Simulation summary

According to r²SCAN, Mg2Cd3S4Se in R3m has a calculated smallest direct gap of 1.665 eV.
According to PBEsol, Nb1 O5 V1 in #40 (+3.6% biaxial strain parallel to (001), zero out-of-plane strain) has a calculated smallest direct gap of 1.938 eV.
According to ωB97X, CuHg2AlSe4 in I-4 has a calculated smallest direct gap of 4.975 eV.
According to QSGW, F1 I1 O2 in #9 has a calculated smallest direct gap of 5.085 eV.
At the optB86b-vdW level, tetragonal YNbO$_4$ in #88 (uniaxially strained by +0.75% along [001]) shows a calculated smallest direct gap of 4.058 eV. Measurements on unstrained YNbO4 (C2/c) find a band gap of 4.4 eV (transmittance).
According to vdW-DF3-opt2, Ca4 O5 Sr1 in #12 (biaxial ε$_∥$ = -1.6%, (001) plane) has a calculated smallest direct gap of 3.705 eV.
According to HSE06, Cd2 Hg2 Mg1 Te5 in #160 (+2% biaxial strain parallel to (0001), zero out-of-plane strain) has a calculated smallest direct gap of 0.709 eV.
At the DSH level, alpha-As$_2$Se$_3$ (uniaxially strained by -2% along [001]) shows a calculated smallest direct gap of 2.449 eV. Experimentally, unstrained As2Se3 (phase not stated) has a smallest direct gap of 2.0 eV (single crystal, 300 K, optical absorption).
According to HSE06, Al1 Ga4 Sb5 in #44 has a calculated smallest direct gap of 1.007 eV. Experiment gives Al0.2Ga0.8Sb (alloy, F-43m) a band gap of 0.94 eV (300 K, cast ingot, p-type 8.6e17 to 2.8e18 cm-3, optical).
At the PBEsol+D3(BJ)+SOC level, RbKTe in P4/nmm shows a calculated smallest direct gap of 1.498 eV.
According to PBEsol, Mg2GeZnO4 in Pmm2 has a calculated smallest direct gap of 2.273 eV.
At the evGW0@r2SCAN level, KInC2O6 in R-3 (+0.8% biaxial strain in the (0001) plane) shows a calculated smallest direct gap of 7.533 eV.
At the PBEsol level, Al1 Ga3 N4 in #121 (-4.5% uniaxial deformation along [001], cell otherwise fixed) shows a calculated smallest direct gap of 2.542 eV. Experiment gives Al1 Ga3 N4 (alloy, P63mc) a band gap of 3.95 eV (film, 106 nm, 300 K, spectroscopic ellipsometry).
According to HISS, Ca2 I1 N1 in #194 (under 1.5 GPa pressure) has a calculated smallest direct gap of 4.052 eV.
At the DSH level, Li1 Na1 Rb2 Te2 in #115 (constrained to the Cs$_2$NaLiTe$_2$ lattice) shows a calculated smallest direct gap of 3.572 eV.
At the HSE06 level, In4BPAs4 in Imm2 (remark: doubtful) shows a calculated smallest direct gap of 0.226 eV.